{"compound": "cubic ErPdSb", "space_group": "F-43m, #216", "method": "HSE06+D3", "K_0 [GPa]": 113}
{"compound": "Eu3In2P4", "space_group": "Pnnm", "method": "AM05", "cell volume per atom [Å^3/atom]": 24, "measured": "volume = 25.59 Å³/atom (90 K, diffraction)"}
{"compound": "Na3VB6O13", "space_group": "P212121", "method": "MS2", "calculated E_g^dir [eV]": 3.82}
{"compound": "A15 GaMo3", "method": "RPBE", "formation energy from the elements [eV per atom]": -0.1, "measured": "formation enthalpy = -66.4 kJ/mol (powder, high-temperature direct synthesis calorimetry)"}
{"compound": "orthorhombic lanthanum indate", "method": "LAK", "calculated E_g^dir [eV]": 3.62}
{"compound": "orthorhombic FeOCl (iron oxychloride)", "space_group": "Pmmn, #59", "method": "HSEsol", "K_0 [GPa]": 26, "measured": "bulk modulus = 45 GPa (FeOCl type, 6 K, XRD equation of state)"}
{"compound": "orthorhombic Ga2Ru", "space_group": "Fddd, #70", "method": "DFT-HSE06", "length of lattice vector a [Å]": 4.724, "lattice parameter c [Å]": 8.670, "measured": "a = 8.19, c = 8.712 Å (orthorhombic TiSi2 type, ceramic, powder XRD, on the paper's own axes)"}
{"compound": "chalcopyrite silver aluminum selenide", "method": "RPBE", "cell volume per atom [Å^3/atom]": 26, "measured": "volume = 23.83 Å³/atom (diffraction)"}